DFT results

[DFT (LDA)] SnGeO4 (#113), Ga replacing Sn, 1/4 substitution: calculated largest energy gap near the Fermi level = 1.615 eV, calculated energy gap between occupied and unoccupied states = 0.000 eV
[HSE06@PBE] Hf2GeSiO8 (#82), neutral vacant O site (next to 1 Si), supercell of 24 atoms: calculated largest energy gap near the Fermi level = 3.724 eV, calculated energy gap between occupied and unoccupied states = 3.724 eV
[DFT-PBEsol] La2PbS4 (#122), Au replacing Pb, 1/4 substitution: calculated largest energy gap near the Fermi level = 1.372 eV, calculated energy gap between occupied and unoccupied states = 0.000 eV
[DFT-PBEsol] Be2C (Fm-3m), N substituting for C, 1 in 8: calculated largest energy gap near the Fermi level = 0.349 eV, calculated energy gap between occupied and unoccupied states = 0.000 eV
[HSEsol] Li2TaNbO6 (#146): calculated largest energy gap near the Fermi level = 5.067 eV, calculated energy gap between occupied and unoccupied states = 5.067 eV
[DFT-r2SCAN] Sc2Zn2InGaO8 (#8), neutral vacant Sc site (site 2 of 2), supercell of 28 atoms: calculated largest energy gap near the Fermi level = 2.061 eV, calculated energy gap between occupied and unoccupied states = 0.000 eV
[MS2] GaAlO3 (#8), Cl replacing O (next to 1 Al and 2 Ga), 1/18 substitution: calculated largest energy gap near the Fermi level = 2.617 eV, calculated energy gap between occupied and unoccupied states = 0.000 eV [experiment: GaAlO3 (alloy, R-3c): band gap = 6.45 eV (film, XPS energy-loss onset)]
[DFT-PBEsol] Ga2Al5As7 (P1), neutral Ga-on-Al antisite (site 3 of 3), 28-atom cell: calculated largest energy gap near the Fermi level = 1.312 eV, calculated energy gap between occupied and unoccupied states = 1.312 eV
[optB86b-vdW] GaAlAs2 (P3m1): calculated largest energy gap near the Fermi level = 0.829 eV, calculated energy gap between occupied and unoccupied states = 0.829 eV
[HSE06@PBE] Ge6SeTe5 (Cm), neutral Te vacancy (site 1 of 5), 36-atom cell: calculated largest energy gap near the Fermi level = 0.425 eV, calculated energy gap between occupied and unoccupied states = 0.425 eV
[DFT-PBEsol] zinc-blende InP (#216), Pb replacing In, 1/27 substitution (remark: doubtful): calculated largest energy gap near the Fermi level = 0.204 eV [experiment: undoped InP (sphalerite, F-43m): band gap = 1.35 eV (at Γ)]
[DFT-HSE06] In2Si25C27 (#44), pair arrangement: intermediate: calculated largest energy gap near the Fermi level = 1.728 eV, calculated energy gap between occupied and unoccupied states = 0.000 eV, largest on-site spin moment = 0.117 Bohr magnetons